First-principles data

According to DFT (PBEsol), AsSbSTe2 in Cm has a DOS within ~0.2 eV of E_F of 0.106 states/eV per atom. At the mBEEF level, Zn2CoMn in I4/mmm shows a DOS within ~0.2 eV of E_F of 0.275 states/eV per atom, a mean Fermi velocity ⟨v_F⟩ of 7.027 10⁵ m/s, a spin polarisation in the vicinity of the Fermi level of -10.26 % and a largest atomic spin magnetic moment of 3.643 Bohr magnetons. According to N12, CoNi3Pd2 in P3m1 (on the lattice of CoNi3Cu2) has a DOS within ~0.2 eV of E_F of 1.265 states/eV per atom, a spin polarisation in the vicinity of the Fermi level of -54.99 % and a largest atomic spin magnetic moment of 1.566 Bohr magnetons. At the sX-LDA level, TaMg2Se3 in P-3m1 shows a DOS within ~0.2 eV of E_F of 0.331 states/eV per atom. As measured, GaFe3 (Fm-3m) has an ordered moment of 1.7 μB (for Fe). At the DFT (r2SCAN) level, L12 GaFe3 (120° magnetic order) shows a DOS within ~0.2 eV of E_F of 0.959 states/eV per atom, a mean Fermi velocity ⟨v_F⟩ of 1.501 10⁵ m/s, a largest atomic spin magnetic moment of 2.532 Bohr magnetons and an energy difference E − E(ferromagnetic start) of 352.2 meV per Fe atom. At the optB86b-vdW level, Cu5Ag in P2/m shows a DOS within ~0.2 eV of E_F of 0.275 states/eV per atom. According to OFR2, PtSn4-type Sn4Ir (-1% [001] uniaxial strain) (remark: doubtful) has a DOS within ~0.2 eV of E_F of 0.383 states/eV per atom. According to DFT (r2SCAN), GaNi5P in P4/mmm has a DOS within ~0.2 eV of E_F of 0.169 states/eV per atom. At the TASK level, V2NbSi in Ama2 shows a DOS within ~0.2 eV of E_F of 1.124 states/eV per atom. According to DFT (r2SCAN), SrRh2SiGe in P4/nmm (remark: doubtful) has a DOS within ~0.2 eV of E_F of 0.515 states/eV per atom. According to hybrid DFT (HSE06), GaCoRuNb in F-43m (fixed NbRuCoAl cell) has a DOS within ~0.2 eV of E_F of 0.243 states/eV per atom, a spin polarisation in the vicinity of the Fermi level of 99.91 % and a largest atomic spin magnetic moment of 1.549 Bohr magnetons. According to DFT (PBEsol), CaLaMn4As4 in P4/mmm has a DOS within ~0.2 eV of E_F of 0.545 states/eV per atom, a spin polarisation in the vicinity of the Fermi level of -23.32 %, a modulus of rigidity (Hill average) of 42.24 GPa, a Young's modulus (Voigt–Reuss–Hill average) of 110.6 GPa, an elastic constant C11 of 158.0 GPa and an elastic constant C12 of 96.74 GPa. According to MVS, RuRh4Si5 in Cmmm has a DOS within ~0.2 eV of E_F of 0.589 states/eV per atom. According to DFT (PBEsol), Sn4Au3CuLa2 in P-4m2 ((110)-plane biaxial strain: -0.8%) has a DOS within ~0.2 eV of E_F of 0.387 states/eV per atom, a strain energy of 1.385 meV per atom and an average of the two in-plane principal stresses (tension taken as positive) of -1.091 GPa. At the DFT (r2SCAN) level, Cu6TiY in Pmm2 shows a DOS within ~0.2 eV of E_F of 0.598 states/eV per atom. At the r²SCAN-L level, AlGa2As3 in F222 shows a DOS within ~0.2 eV of E_F of 0.347 states/eV per atom.